Calculated properties

* Nb₃Au₂ (space group I4/mmm, no. 139), biaxial ε_∥ = +1.2%, (001) plane: GGA-PBEsol volume 17 Å³ per atom [lab value: unstrained Nb3Au2 (I4/mmm): volume 17.34 Å³/atom (diffraction)]
* Hg5ZnSe2Te4 (space group P3m1): r2SCAN+SOC volume 32 Å³ per atom
* HfZrSi₂As₂ (space group P4mm, no. 99): HSE12s volume 18 Å³ per atom
* La₂AuGe (space group Amm2, no. 38): HSE06 hybrid DFT volume 28 Å³ per atom
* ordered Nb₂W₀.₅Mo₀.₅ (space group P3̄m1, no. 164): HSE06 hybrid DFT volume 17 Å³ per atom
* zinc blende GaSb, biaxial ε_∥ = -1%, (001) plane: mBEEF volume 29 Å³ per atom
* CdZnSSe (space group Pmm2, no. 25), biaxial ε_∥ = +2.4%, (001) plane: MACE-MPA-0 (machine-learned potential) volume 25 Å³ per atom
* MgBeCd4Se2Te4 (space group C2), +1% uniaxial strain along [010]: BEEF-vdW volume 32 Å³ per atom